Calculated properties

According to DFT-PBEsol, CrMo$_{7}$N$_{8}$ (P3m1) ((0001)-plane biaxial strain: +2.4%) has a lattice constant a of 5.788 Å, a unit-cell parameter c of 5.480 Å, a ρ of 8.727 g/cm^3, an average nearest-neighbour interatomic distance of 2.108 Å, a shortest center-to-vertex distance in the Cr coordination polyhedron of 2.046 Å and a longest Cr bond length in the first coordination shell of 2.192 Å.

According to DFT-PBE, ordered Al$_{0.5}$In$_{1.5}$O$_{3}$ (R3) has a lattice constant a of 5.384 Å, a unit-cell parameter c of 14.25 Å, a ρ of 6.509 g/cm^3, an average nearest-neighbour interatomic distance of 2.018 Å, a shortest center-to-vertex distance in the Al coordination polyhedron of 1.939 Å and a longest Al bond length in the first coordination shell of 2.007 Å.

At the DFT-PBEsol level, trigonal Bi$_{2}$Pt (P31m) shows a lattice constant a of 6.568 Å, a unit-cell parameter c of 6.155 Å, a ρ of 13.28 g/cm^3 and an average nearest-neighbour interatomic distance of 2.787 Å. In the lab, it shows a = 6.571, c = 6.159 Å (trigonal layered, single crystal). In the lab, Bi2Pt (pyrite, Pa-3) shows a density of 13.526 g/cm³ (298 K).

At the DFT-PBEsol level, Si3Ge3N8 (Pm) (-2.25% biaxial strain in the (001) plane) shows a lattice constant a of 7.639 Å, a length of lattice vector b of 2.927 Å, a unit-cell parameter c of 7.902 Å, a ρ of 4.437 g/cm^3, an average nearest-neighbour interatomic distance of 1.750 Å and a shortest center-to-vertex distance in the N coordination polyhedron of 1.713 Å.

At the DFT-PBEsol level, Zr2Si (I4/mcm) shows a lattice constant a of 6.559 Å, a unit-cell parameter c of 5.264 Å, a ρ of 6.174 g/cm^3, an average nearest-neighbour interatomic distance of 2.745 Å, a shortest center-to-vertex distance in the Zr coordination polyhedron of 2.801 Å and a longest Zr bond length in the first coordination shell of 3.496 Å. In the lab, it shows a = 6.609 Å (tetragonal) and a density of 6.04 g/cm³ (Al2Cu type).

At the DFT (LDA) level, NiFeS$_{4}$ (P2/m) (-1% uniaxial deformation along [100]) shows a lattice constant a of 4.401 Å, a length of lattice vector b of 3.401 Å, a unit-cell parameter c of 5.371 Å, a ρ of 5.017 g/cm^3, an average nearest-neighbour interatomic distance of 2.178 Å and a shortest center-to-vertex distance in the S coordination polyhedron of 2.109 Å.

According to DFT-PBEsol, Si4C3Ge (Pm) has a lattice constant a of 5.405 Å, a length of lattice vector b of 3.186 Å, a unit-cell parameter c of 5.788 Å, a ρ of 3.682 g/cm^3, an average nearest-neighbour interatomic distance of 1.950 Å and an angle β between the conventional lattice vectors a and c of 90.32 °.

According to DFT-PBE, SnSi$_{11}$ (Cm) has a lattice constant a of 17.16 Å, a length of lattice vector b of 3.929 Å, a unit-cell parameter c of 7.868 Å, a ρ of 2.750 g/cm^3, an average nearest-neighbour interatomic distance of 2.380 Å and an angle β between the conventional lattice vectors a and c of 103.3 °.

At the DFT-PBE level, TiGeO$_{4}$ (Cmmm) ((100)-plane biaxial strain: -2%) shows a lattice constant a of 6.529 Å, a length of lattice vector b of 6.375 Å, a unit-cell parameter c of 2.862 Å, a ρ of 5.144 g/cm^3, an average nearest-neighbour interatomic distance of 1.907 Å and a shortest center-to-vertex distance in the Ti coordination polyhedron of 1.935 Å.

At the DFT-PBE level, Co$_{2}$MoSi$_{6}$ (P$\bar{3}$m1) (at 5 gigapascals) shows a lattice constant a of 3.629 Å, a unit-cell parameter c of 10.64 Å, a ρ of 5.232 g/cm^3 and an average nearest-neighbour interatomic distance of 2.290 Å.

According to DFT-PBEsol, BiInAu$_{4}$ (R3) (+3% uniaxial deformation along [0001]) has a lattice constant a of 5.490 Å, a unit-cell parameter c of 13.97 Å, a ρ of 15.19 g/cm^3, an average nearest-neighbour interatomic distance of 2.864 Å, a shortest center-to-vertex distance in the In coordination polyhedron of 2.961 Å and a strain averaged over the two transverse directions of -1.221 %.

At the DFT-PBEsol level, NiTiSi$_{2}$ (Pmn2$_{1}$) ((001)-plane biaxial strain: -0.8%) shows a lattice constant a of 3.754 Å, a length of lattice vector b of 5.390 Å, a unit-cell parameter c of 4.968 Å, a ρ of 5.377 g/cm^3, an average nearest-neighbour interatomic distance of 2.390 Å and a shortest center-to-vertex distance in the Ni coordination polyhedron of 2.328 Å.

According to DFT-PBE, TaVO$_{4}$ (Cmmm) ((100)-plane biaxial strain: +0.5%) has a lattice constant a of 6.605 Å, a length of lattice vector b of 6.775 Å, a unit-cell parameter c of 3.051 Å, a ρ of 7.197 g/cm^3, an average nearest-neighbour interatomic distance of 2.004 Å and a shortest center-to-vertex distance in the V coordination polyhedron of 2.009 Å.

At the DFT-PBEsol level, NiWO4 (P2/c) (+1.5% uniaxial strain along [001]) shows a lattice constant a of 4.507 Å, a length of lattice vector b of 5.602 Å, a unit-cell parameter c of 4.966 Å, a ρ of 8.119 g/cm^3, an average nearest-neighbour interatomic distance of 1.883 Å and a shortest center-to-vertex distance in the W coordination polyhedron of 1.813 Å. In experiments on NiWO4 (P2/c), a = 4.599, b = 5.661, c = 4.907 Å (powder, on the paper's own axes).

At the DFT-PBEsol level, the copper cadmium titanium sulfide Cu₂CdTiS₄ (I4̄2m) (-1.5% equibiaxial strain in (110)) shows a lattice constant a of 5.443 Å, a unit-cell parameter c of 10.40 Å, a ρ of 4.483 g/cm^3, an average nearest-neighbour interatomic distance of 2.296 Å, a shortest center-to-vertex distance in the Cd coordination polyhedron of 2.502 Å and a longest Cd bond length in the first coordination shell of 2.502 Å.

According to DFT-PBEsol, ScRuLa$_{2}$O$_{6}$ (P4/mmm) (at 3 gigapascals) has a lattice constant a of 3.946 Å, a unit-cell parameter c of 7.922 Å, a ρ of 6.996 g/cm^3 and an average nearest-neighbour interatomic distance of 2.129 Å.